DFT results

| Formula | Space group | Case | Theory | Remark | Result | expt. |
|---|---|---|---|---|---|---|
| B₂NP | No. 115 | +2.4% equibiaxial strain in (110) | PBEsol | - | lowest optical phonon at the zone centre (negative if imaginary) 249.4 cm⁻¹; mean lattice thermal conductivity at 300 K 62.40 W/(m K); lattice thermal conductivity across the c axis at 300 K 68.24 W/(m K); lattice thermal conductivity along the c axis at 300 K 50.72 W/(m K); mean lattice thermal conductivity at 300 K with a single isotope of each element 65.21 W/(m K) | - |
| LiBaScP2 | I-4m2 | - | LDA | - | hole mass (harmonic mean over directions) 0.551 m_e | - |
| Ba₃GeSe₅ | No. 140 | - | MACE-MPA-0+D3(BJ) (machine-learned potential) | - | volume 30.3 Å³ per atom | - |
| Ba2SrPbSe4 | P2/m | - | PBEsol | - | formation energy -1.68 eV per atom | - |
| IrCuAl₂ | No. 225 | - | SCAN | - | formation energy -0.78 eV per atom | - |
| Al₃As₂Sb | No. 119 | -1.5% equibiaxial strain in (001) | DD-r2SCANH | - | theoretical band gap 1.77 eV | - |
| ordered In₀.₂₅Ga₀.₅Al₀.₂₅Sb | No. 82 | - | PBEsol | - | volume 30.1 Å³ per atom | - |
| ReNi5 | P-62m | - | r²SCAN | - | volume 11.1 Å³ per atom | - |
| Cu3Au-type Ni₃Sn | - | +1.6% strain applied along the [001] axis | LDA | - | volume 12.1 Å³ per atom | unstrained Ni3Sn (Pm-3m): volume = 13.03 Å³/atom (diffraction) |
| YAl₂ | No. 191 | +1% equibiaxial strain in (0001) | r²SCAN | - | volume 21.2 Å³ per atom | - |
| Pd₂AuIn | No. 123 | - | optPBE-vdW | - | formation energy -0.41 eV per atom | - |
| TlRhF6 | R-3 | - | r2SCAN+SOC | - | mean electron effective mass 0.83 electron masses | - |
| TiW | No. 65 | - | LDA | - | theoretical band gap 0.00 eV | - |
| SrAg2S2 | I4/mmm | - | MS1 | - | volume 21.5 Å³ per atom | - |
| ordered LiMg₀.₅Hg₀.₅F₃ | No. 146 | - | rev-vdW-DF2 | - | formation energy -2.68 eV per atom | - |
| VPtGe | No. 11 | - | LDA+SOC | - | density of states within about 0.2 eV of the Fermi level 0.541 states/eV per atom | - |
| ordered Mg₀.₅Zn₀.₅Se | No. 122 | - | r²SCAN | - | theoretical band gap 2.59 eV | - |
| V5Pd | Cmmm | - | SevenNet-l3i5 (machine-learned potential) | - | lowest optical phonon at the zone centre (negative if imaginary) -51.65 cm⁻¹ | - |
| RaSrBr₄ | No. 166 | +3% equibiaxial strain in (0001) | LDA | - | theoretical smallest direct gap 3.906 eV | - |
| ordered In₀.₈Al₀.₂P₀.₈Sb₀.₂ | No. 44 | - | TPSSh | - | theoretical band gap 0.91 eV | - |
| Hf₂Ti₂O | No. 123 | constrained to the Hf₂Zr₂O lattice | PBEsol | - | theoretical band gap 0.00 eV | - |
| Ta₃HfC₄ | No. 47 | - | HSE06 | - | volume 11.3 Å³ per atom | - |
| ZrGeO₄ | No. 65 | at 4 GPa | r²SCAN | - | volume 11.0 Å³ per atom | ZrGeO4 (I41/a) at ambient pressure: volume = 10.41 Å³/atom (diffraction) |
| CaO | P63mc | - | rVV10 | without LO-TO splitting | highest zone-center phonon frequency 466 cm⁻¹ | CaO (Fm-3m): highest zone-centre phonon = 311 cm⁻¹ |